Calculated properties

With r2SCAN meta-GGA, we obtain for the (010) face of In2GaAlSb4 (Cm, No. 8) (4.5 Å thick film) an electron affinity χ of 3.72 eV.
With DFT (PBE), we obtain for the (010) surface of TaVP2 (Imm2) (9.9 Å film) a density of electronic states g(E) within roughly 0.2 eV on either side of the Fermi level of 0.610 states/eV per atom.
Calculations on a sheet of 2H-VS2 (number of layers: 4) with LDA (VWN) yield a net magnetization of 0.00 μB/atom.
With HSE06 hybrid DFT, we obtain for Ge3Si3N8 (Pm, No. 6) a calculated largest gap near EF of 4.519 eV and a calculated energy gap between occupied and unoccupied states of 4.519 eV.
With DFT (PBE), we obtain for a sheet of W2MoS6 an electron affinity χ of 3.93 eV.
Calculations on the (110) face of bcc Mo (11.1 Å thick film) with DFT-LDA (remark: doubtful: it includes the strain energy of another functional's geometry) yield a surface energy of 3.18 J/m^2. Experimentally, Mo (bcc, Im-3m) has a mean surface energy of 2.2 J/m².
Calculations on neutral v_O (site 3 of 3) in NbTi3O8 (Cmmm, No. 65) (24-atom supercell, elemental reference states) with r2SCAN meta-GGA (remark: doubtful) yield a formation energy E_f of 5.82 eV.
Calculations on Si_Ca in CaMgF4 (P4/mmm, No. 123) (1 in every 4 substituted) with DFT (PBE) yield a lattice parameter along the a axis of 3.694 Å, a c of 5.316 Å, a mean dopant–neighbour distance over the 8 closest atoms of 2.315 Å and a lattice volume change on a per-atom basis of -0.711 %.
With DFT-LDA, we obtain for In2SeS (P63mc) a directional harmonic mean hole mass ⟨1/mh*⟩⁻¹ of 0.129 m₀.
Calculations on the (100) face of Rb2PdAgF6 (I4/mmm, No. 139) (12.2 Å thick film) with DFT (PBEsol) yield a density of electronic states g(E) within roughly 0.2 eV on either side of the Fermi level of 0.332 states/eV per atom.
Calculations on a sheet of ZnGa2S4 (R-3m, No. 166) (number of layers: 2) with DFT-LDA yield an E_vac − E_VBM of 5.27 eV.
With PBE+D3(BJ), we obtain for neutral v_Se (site 1 of 3) in InGa3Se3S (P3m1, No. 156) (32-atom host supercell) an avg. 1NN radial relaxation around the defect (+ outward, − inward) of -0.264 Å and a largest displacement magnitude among host-lattice atoms of 0.275 Å.
With r2SCAN meta-GGA, we obtain for CaCo2As2 (I4/mmm, No. 139) a lattice parameter along the a axis of 4.007 Å and a c of 10.11 Å. In experiments on it, c = 10.273 Å (ThCr2Si2-type collapsed tetragonal, x-ray diffraction).
Calculations on the (010) face of K2PtS2 (Immm, No. 71) (10.3 Å thick film) with DFT (PBE) yield a calculated smallest direct gap of 0.778 eV.
With WC, we obtain for Au_Ni in NiMg (Pm-3m, No. 221) (1 in every 16 substituted) a density of electronic states g(E) within roughly 0.4 eV on either side of the Fermi level of 0.493 states/eV per atom.
With DFT (PBEsol), we obtain for InSn (C2/m, No. 12) a density of electronic states g(E) within roughly 0.2 eV on either side of the Fermi level of 0.458 states/eV per atom and an avg. Fermi velocity vF of 13.19 10⁵ m/s.